Simulation summary

With rev-vdW-DF2, we obtain for TlYS2 (R-3m) a calculated minimum direct energy gap of 2.492 eV.
Calculations on BAlN2 (Pmc21) with DFT (LDA) (remark: doubtful) yield a harmonic mean of the directional hole effective masses of 0.928 m_0.
Calculations on A15 V3Sb with MACE-MPA-0 (machine-learned potential) yield a mean atomic volume of 15.1 Å³ per atom. Measurements on V3Sb (Pm-3n) find a volume of 15.07 Å³/atom (diffraction).
With DFT-r2SCAN, we obtain for scandium(II) hydride (ScH2) (Fm-3m) (constrained to the TiH2 lattice) a mean density of states in a window of roughly ±0.2 eV centred on EF of 0.180 states/eV per atom, a mean carrier speed at the Fermi energy of 6.842 10⁵ m/s, a direction-averaged ωp of 5.635 eV and an orientation-averaged ρλ product of 10.77 10⁻¹⁶ Ω m².